Simulation summary

We ran r2SCAN+U on BaNiF4 in Cmc21 and found that its maximum integrated spin magnetization within an atomic sphere is 1.73 μ_B and its stabilization energy of the best altermagnetic state over the best competing magnetic state is -19 meV per magnetic atom. Experimentally, it has an ordered moment of 1.96 μB (for Ni, 4.2 K, powder neutron diffraction).
We ran r2SCAN+U on MgGaVO4 in P41, No. 76 and found that its maximum integrated spin magnetization within an atomic sphere is 1.53 μ_B and its stabilization energy of the best altermagnetic state over the best competing magnetic state is -9.3 meV per magnetic atom.
We ran DFT-r2SCAN on Ca3MnN3 in Cmcm and found that its maximum integrated spin magnetization within an atomic sphere is 1.56 μ_B.
When Fe2AsSe3 in Pm, No. 6 is calculated with DFT-r2SCAN, the maximum integrated spin magnetization within an atomic sphere is 1.13 μ_B.
We ran DFT-r2SCAN on Ni2Pd5Cu in I4/mmm and found that its maximum integrated spin magnetization within an atomic sphere is 1.12 μ_B and its stabilization energy of the best altermagnetic state over the best competing magnetic state is -71 meV per magnetic atom.
When MnSnSb in Fmmm, No. 69 is calculated with DFT-r2SCAN, the maximum integrated spin magnetization within an atomic sphere is 3.76 μ_B.
When Nb2Co3Si in P63/mmc, No. 194 is calculated with DFT-r2SCAN, the maximum integrated spin magnetization within an atomic sphere is 0.64 μ_B.
When Ba3IrO6 in Fm-3m is calculated with DFT-r2SCAN, the maximum integrated spin magnetization within an atomic sphere is 1.18 μ_B.
When Cu5FeS4 in Pm is calculated with DFT-r2SCAN, the maximum integrated spin magnetization within an atomic sphere is 3.34 μ_B.
We ran r2SCAN+U on Cs2NiPd3F12 in C2/m, No. 12 and found that its maximum integrated spin magnetization within an atomic sphere is 1.72 μ_B.
When MnRhPt2 in Cmmm, No. 65 is calculated with DFT-r2SCAN, the maximum integrated spin magnetization within an atomic sphere is 4.05 μ_B.
We ran r2SCAN+U on Hg-1212 (Hg1212) and found that its maximum integrated spin magnetization within an atomic sphere is 0.55 μ_B.
When V3CrGa2C2 in P3m1, No. 156 is calculated with DFT-r2SCAN, the maximum integrated spin magnetization within an atomic sphere is 1.56 μ_B.
When Sr2Ti2Sb2OF2 in I4/mmm, No. 139 is calculated with DFT-r2SCAN, the maximum integrated spin magnetization within an atomic sphere is 0.54 μ_B and the stabilization energy of the best altermagnetic state over the best competing magnetic state is -32 meV per magnetic atom.
We ran DFT-r2SCAN on Hf2VS4 in C2/m, No. 12 and found that its maximum integrated spin magnetization within an atomic sphere is 2.06 μ_B.
When Ni4TiS4 in I-42m is calculated with DFT-r2SCAN, the maximum integrated spin magnetization within an atomic sphere is 0.34 μ_B.
We ran r2SCAN+U+rVV10 on CuSn(NH3)2(OH)6 in P-1, No. 2 and found that its maximum integrated spin magnetization within an atomic sphere is 0.70 μ_B.
When MnRu5Al6 in Cmmm, No. 65 is calculated with DFT-r2SCAN, the maximum integrated spin magnetization within an atomic sphere is 3.53 μ_B.
When MnCu4Au in F-43m, No. 216 is calculated with DFT-r2SCAN, the maximum integrated spin magnetization within an atomic sphere is 4.24 μ_B.
When ThCr2Si2-type LaCo2P2 in I4/mmm is calculated with DFT-r2SCAN, the maximum integrated spin magnetization within an atomic sphere is 0.70 μ_B. As measured, LaCo2P2 (I4/mmm) has an ordered moment of 0.46 μB (single crystal, for Co, 2 K, spontaneous magnetisation per Co).
We ran r2SCAN+U+rVV10 on Li2MnUCl8 in P2/m, No. 10 and found that its maximum integrated spin magnetization within an atomic sphere is 4.44 μ_B.
When VCrRhIr in Pmmm, No. 47 is calculated with DFT-r2SCAN, the maximum integrated spin magnetization within an atomic sphere is 2.65 μ_B.
We ran DFT-r2SCAN on Sr2GdRuO6 in I4/m, No. 87 and found that its maximum integrated spin magnetization within an atomic sphere is 6.80 μ_B.
We ran r2SCAN+U+rVV10 on NH4Fe3(SO4)2(OH)6 in C2, No. 5 and found that its maximum integrated spin magnetization within an atomic sphere is 4.03 μ_B.